DFT results

formula, space group, functional, computed Eg [eV], lab value
bayerite Al(OH)3, -, r2SCAN+rVV10, 6.34, -
ilmenite-type ZnSiO3, "R-3, No. 148", DFT-HSE06, 5.96, -
ZnAlSbTe, "Pmn21, No. 31", DFT-HSE06, 2.18, -
Ti2ZnB2, "Cmmm, No. 65", DFT-r2SCAN, 0.00, -
Y2VO5, "Pnma, No. 62", DFT-HSE06, 3.37, -
CsGdS4, "P4/nbm, No. 125", DFT-HSE06, 2.10, -
Ca4NH5, "Immm, No. 71", DFT-HSE06, 2.44, -
Si2BP, I-42d, DFT-HSE06, 0.94, -
Na2OsO4, "P-62m, No. 189", DFT-HSE06, 1.77, -
Cu2GaBS4, "I-4, No. 82", HSE06 with spin-orbit coupling, 3.05, -
Cr2B3, "Cmcm, No. 63", DFT-r2SCAN, 0.00, -
Li2Ga7, Cm, DFT-HSE06, 0.32, -
β-SeO2, "Pmc21, No. 26", r2SCAN+rVV10, 4.15, -
high-temperature clinoenstatite (MgSiO3), -, DFT-HSE06, 6.62, "MgSiO3 (enstatite, Pbca): band gap = 8.8 eV (300 K, normal-incidence specular reflectance)"
BeCdSn2As4, "I-4, No. 82", DD-RSH-CAM with spin-orbit coupling, 0.69, -
Al2CS, "R-3m, No. 166", GW (G0W0 from HSE06), 4.12, -
NaScZrO4, "Pmc21, No. 26", DFT-HSE06, 5.47, -
CuIn2AsTe2, I-4m2, DFT-HSE06, 0.61, -
BaYAgSe3, "Cmcm, No. 63", DFT-HSE06, 2.07, -
Fe(OH)2, "P-3m1, No. 164", r2SCAN+U+rVV10, 2.33, -
SrAl2Sb2O7, "R32, No. 155", DFT-r2SCAN, 3.73, -
Ca3V2O7, "Cmc21, No. 36", DFT-HSE06, 2.33, -
AgZn2GaS4, "I-42m, No. 121", DFT-HSE06, 2.77, -
K2LiFeO3, "Cmme, No. 67", DFT-HSE06, 4.49, -
Ba2InNbO6, "Fm-3m, No. 225", DFT-HSE06, 5.12, -
Ba2NbO3N, Cmcm, DFT-r2SCAN, 0.98, -
Ca2Cu6As5, I4/mmm, DFT-r2SCAN, 0.00, -
YHfF7, "P21, No. 4", DFT-r2SCAN, 7.60, -
KCdAs, P4/nmm, DFT-HSE06, 0.89, -
orthorhombic SrH2, -, DFT-HSE06, 4.15, -
RuSe2, "Pa-3, No. 205", r2SCANh, 1.23, "band gap = 0.76 eV (single crystal, optical absorption)"
BaPb, "Cmcm, No. 63", DFT-r2SCAN, 0.00, -